Calculated properties

formula & symmetry & case & theory & remark & result & measured \\
\hline
tetragonal ordered Hf$_{0.6}$Ti$_{0.4}$N & No. 139 & - & PW91 & - & density of states N(E) averaged over approximately E$_F$ ± 0.2 eV 0.399 states/eV per atom & - \\
monoclinic In$_2$GeSiO$_7$ & No. 8 & +3.6% (001) biaxial strain & PBEsol & - & m$_e$* 0.28 m_e & - \\
rock-salt NaBr & - & -1.5% (111) biaxial strain & PET-MAD-S 1.6 (machine-learned potential) & - & mean atomic volume 25.9 Å^3/atom & unstrained NaBr (Fm-3m): volume = 26.64 Å³/atom (diffraction) \\
RbPb2I5 & I4/mcm & at 6 GPa & PBEsol+D3 & - & harmonic average of the effective mass of holes over crystal directions 0.498 m_e & - \\
rhombohedral SnGe$_2$N$_4$ & No. 160 & - & LDA & - & m$_e$* 0.12 m_e & - \\
cubic ordered AlSb$_{0.75}$As$_{0.25}$ & No. 215 & - & PBE & - & enthalpy of formation -0.22 eV atom⁻¹ & - \\
monoclinic MgI$_2$O$_6$ & No. 4 & +2.25% [010]/[001] shear strain & PBE & doubtful: the k-points may have missed a band edge, or a crossing of bands & m$_e$* 2.48 m_e & - \\
FeMn2Ni3 & P4mm & - & MACE-MPA-0 (machine-learned potential) & - & C44 123.7 GPa; Voigt-Reuss-Hill Poisson ratio ν$_{VRH}$ 0.239; polycrystalline longitudinal sound velocity 5.471 km/s; shear sound speed (polycrystalline) 3.205 km/s; Debye temperature derived from elastic moduli 469.1 K & - \\
orthorhombic InB$_3$N$_4$ & No. 44 & - & PBE+D3(BJ) & - & mean atomic volume 11.5 Å^3/atom & - \\
In3GaO6 & R-3 & R-3 order with 12% unlike pairs & LDA & doubtful: it includes the strain energy of another functional's geometry & E − E(R3 ordering) 7.631 meV per atom & - \\
rhombohedral CdSnO$_3$ & No. 155 & +1.6% (11$\bar{2}$0) biaxial strain & PBEsol & - & m$_e$* 0.14 m_e & - \\
hexagonal CsTiBr$_3$ & No. 194 & - & SevenNet-l3i5 (machine-learned potential) & - & mean atomic volume 33.0 Å^3/atom & volume = 32.27 Å³/atom (diffraction) \\
GeSSe & P3m1 & - & LDA & - & mean atomic volume 20.3 Å^3/atom & - \\
Pd3Bi2S2 & R-3m & +3.6% shear strain between [0001] and [1-100] & SevenNet-0 (machine-learned potential) & - & energy relative to the unstrained structure 1.220 meV per atom; σ$_{shear}$ 0.510 GPa & - \\
PtZrSSe$_3$ & - & nanosheet, -1.5% in-plane biaxial strain & HSE06@PBE & doubtful & E$_{vac}$ − E$_{VBM}$ 5.65 eV & - \\
monoclinic GaAl$_3$PAs$_3$ & No. 8 & +0.8% uniaxial strain parallel to [010] & PET-MAD-S 1.6 (machine-learned potential) & - & mean atomic volume 22.4 Å^3/atom & - \\